| compound | space group | functional | cell volume per atom [A^3/atom] | experiment |
|---|---|---|---|---|
| monoclinic Mg₂Zn₃Al₂ | C2/m, #12 | r2SCAN | 16.7 | - |
| tetragonal BaNiSnGe₂ | I4mm, #107 | r2SCAN | 22.1 | - |
| K2Li3GaO4 | P21/c | r2SCAN | 12.2 | - |
| orthorhombic perovskite CdHfO₃ | - | r2SCAN | 12.4 | - |
| tetragonal La₂Ni₃ZnP₄ | P4̄m2, #115 | r2SCAN | 16.0 | - |
| Ba2Rh5Sn4 | Fmmm | r2SCAN | 23.0 | - |
| tetragonal Ti₅Ru₄In | P4/mmm, #123 | r2SCAN | 15.3 | - |
| cubic Pt₆In₂H | Fm3̄m, #225 | r2SCAN | 14.7 | - |
| tetragonal CrPd₅P | P4/mmm, #123 | r2SCAN | 14.9 | - |
| monoclinic Sr₄CeHfO₈ | P2/m, #10 | r2SCAN | 15.6 | - |
| Li2IrIn | F-43m | r2SCAN | 15.3 | Li2IrIn (Fm-3m): volume = 17.01 Å³/atom (diffraction) |
| cubic Mg₃AuIn | Pm3̄m, #221 | r2SCAN | 20.5 | - |
| PaCoAl | P-62m | r2SCAN | 17.1 | - |
| monoclinic Ra₂Cu₂PuS₅ | C2/m, #12 | r2SCAN+rVV10 | 23.9 | - |
| tetragonal Ti₄GeSi | P4/mcc, #124 | r2SCAN | 15.8 | - |
| orthorhombic BaCu₂Zn₅ | Immm, #71 | r2SCAN | 18.4 | - |
| tetragonal CuIr₂O₆ | P4₂/mnm, #136 | r2SCAN+U | 10.4 | - |
| RbNaPaBr6 | P-31c | r2SCAN+rVV10 | 38.0 | - |
| (O2)RuF5 | Immm | r2SCAN+rVV10 | 14.9 | - |
| rhombohedral Sr₂Mg₆AgZn | R3̄m, #166 | r2SCAN | 27.6 | - |
| tetragonal La₂Cu₃Sn₆ | I4mm, #107 | r2SCAN | 24.0 | - |
| monoclinic Ba₂LaNpO₆ | P2₁/c, #14 | r2SCAN | 17.5 | - |
| triclinic C₄H₃₂N₂O₂₀P₄Zn | P1̄, #2 | r2SCAN+rVV10 | 8.5 | volume = 8.72 Å³/atom (173 K, diffraction) |
| Ag4CuF6 | P4/mnc | r2SCAN+U | 13.7 | - |